Computed values

MnFeP2 [Pmn2_1], applied [001]–[100] shear of +6.75%; DFT (PBEsol); calculated VBM–CBM gap: 0.0 eV
CSiO4 [P6_3]; DFT (PBE); calculated VBM–CBM gap: 6.2 eV
SnCdO2 [Aem2]; HSE06@PBE; calculated VBM–CBM gap: 1.5 eV
WZrS4 [P-6m2], with the lattice vectors of WMoS4; r2SCAN+rVV10; calculated VBM–CBM gap: 0.0 eV
WTa3Se2Te6 [P3m1]; r2SCAN meta-GGA; calculated VBM–CBM gap: 0.0 eV
Mn2Ta2O7 [Fd-3m]; HSE06 hybrid DFT (remark: not the ground state); calculated VBM–CBM gap: 3.2 eV
MgZnAl4O8 [F-43m]; PBE+D3; calculated VBM–CBM gap: 4.3 eV
PtTiSi [F-43m]; WC; calculated VBM–CBM gap: 0.0 eV
Al3N2As [P3m1]; r2SCAN meta-GGA; calculated VBM–CBM gap: 0.0 eV
AgMg4As3 [P-6m2]; r2SCAN meta-GGA; calculated VBM–CBM gap: 0.0 eV
CrTaO4 [I4_1md]; DFT (PBEsol); calculated VBM–CBM gap: 0.9 eV; vs measured: CrTaO4 (alloy, P42/mnm): band gap = 2.82 eV (UV-vis diffuse reflectance)
AlBN2 [P3m1], applied [1-100]–[11-20] shear of +0.75%; GW (G0W0@PBE); calculated VBM–CBM gap: 5.6 eV
Mg4SnSiO8 [P3m1], +1% uniaxial deformation along [0001]; HSE06@PBE; calculated VBM–CBM gap: 4.7 eV
AlB5As6 [Pm]; HSE06@PBE; calculated VBM–CBM gap: 1.3 eV
Hf2Zr2Se5Te3 [Pm], -1.2% biaxial strain parallel to (100); PBE+D3(BJ); calculated VBM–CBM gap: 0.0 eV
GeSn5N8 [Pm], applied [001]–[010] shear of +3%; PBE+D3(BJ); calculated VBM–CBM gap: 0.2 eV